DFT-r2SCAN predicts that Mn3Fe3Ga2 (space group P-6m2, #187) has a maximum local magnetic moment of 3.53 μB, a magnetization of 2.02 T, a magnitude of the spin polarization at the Fermi level of 37 % and an E(lowest non-FM order) − E(FM) of 25 meV per magnetic atom.
DFT-r2SCAN gives Co5Al4Si (space group P4/mmm, #123) (remark: the magnetic order is undecided) a maximum local magnetic moment of 0.73 μB, a magnetization of 0.18 T, a magnitude of the spin polarization at the Fermi level of 60 % and an E(lowest non-FM order) − E(FM) of 1 meV per magnetic atom.
DFT-r2SCAN gives Nb8V (space group I4/mmm, #139) a maximum local magnetic moment of 1.59 μB and an E(lowest non-FM order) − E(FM) of -49 meV per magnetic atom.
r2SCAN+U gives SrTiV3O10 (space group P-1, #2) (remark: the magnetic order is undecided) a maximum local magnetic moment of 0.65 μB, a magnetization of 0.06 T and an E(lowest non-FM order) − E(FM) of 0.0 meV per magnetic atom.
DFT-r2SCAN gives Fe3Co7 (space group P4/mmm, #123) a maximum local magnetic moment of 3.06 μB, a magnetization of 2.27 T, a magnitude of the spin polarization at the Fermi level of 51 % and an E(lowest non-FM order) − E(FM) of 123 meV per magnetic atom. As measured, Fe3Co7 (Im-3m) has a saturation magnetisation of 1.933 T (298 K).
r2SCAN+U gives gadolinium tungstate (space group Pbcn, #60) (remark: the magnetic order is undecided) a maximum local magnetic moment of 6.86 μB, a magnetization of 0.00 T and an E(lowest non-FM order) − E(FM) of 0.0 meV per magnetic atom.
r2SCAN+U predicts that kagome-staircase cobalt orthovanadate has a maximum local magnetic moment of 2.59 μB, a magnetization of 0.73 T and an E(lowest non-FM order) − E(FM) of 2 meV per magnetic atom.
r2SCAN+rVV10 gives Co2Ge (space group Pnma) a maximum local magnetic moment of 1.19 μB, a magnetization of 0.58 T, a magnitude of the spin polarization at the Fermi level of 42 % and an E(lowest non-FM order) − E(FM) of 5 meV per magnetic atom.
DFT-r2SCAN gives LaMn2Si2 (space group I4/mmm) a maximum local magnetic moment of 3.53 μB, a magnetization of 0.00 T, a magnitude of the spin polarization at the Fermi level of 0.00 % and an E(lowest non-FM order) − E(FM) of -127 meV per magnetic atom. Experimentally, it has an ordered moment of 2.74 μB (for Mn, 4.2 K, neutron powder diffraction) and a net moment of 0.688 μB/atom (give or take 0.08, the ferromagnetic component of a canted order, at 3 K, by neutron diffraction, on a powder).
DFT-r2SCAN gives CaFeF5 (space group P2_1/c, #14) a maximum local magnetic moment of 3.96 μB, a magnetization of 0.00 T and an E(lowest non-FM order) − E(FM) of -51 meV per magnetic atom.
DFT-r2SCAN predicts that Gd6NiTe2 (space group P-62m, #189) has a maximum local magnetic moment of 7.48 μB, a magnetization of 2.25 T, a magnitude of the spin polarization at the Fermi level of 12 % and an E(lowest non-FM order) − E(FM) of 31 meV per magnetic atom.
DFT-r2SCAN predicts that Fe5Ga2Si (space group P4/mmm, #123) has a maximum local magnetic moment of 2.84 μB, a magnetization of 1.40 T, a magnitude of the spin polarization at the Fermi level of 50 % and an E(lowest non-FM order) − E(FM) of 20 meV per magnetic atom.